DFT results

- orthorhombic Co$_{5}$IrSc$_{6}$ (space group Cmmm), +4.5% uniaxial strain along [001]: HSE06 theoretical E$_{g}$ 0.00 eV
- monoclinic SnCa$_{2}$Ba$_{4}$GeTe$_{8}$ (space group C2/m): B1WC theoretical E$_{g}$ 2.23 eV
- BaNb2O6 (space group Pmma), -1.2% biaxial strain in the (001) plane: LDA theoretical E$_{g}$ 1.87 eV [experimental value: unstrained BaNb2O6 (C2221): band gap = 3.77 eV (powder, diffuse reflectance)]
- monoclinic C$_{3}$H$_{6}$N$_{8}$O (space group P2$_{1}$/c), at 2 GPa: rVV10 theoretical E$_{g}$ 2.93 eV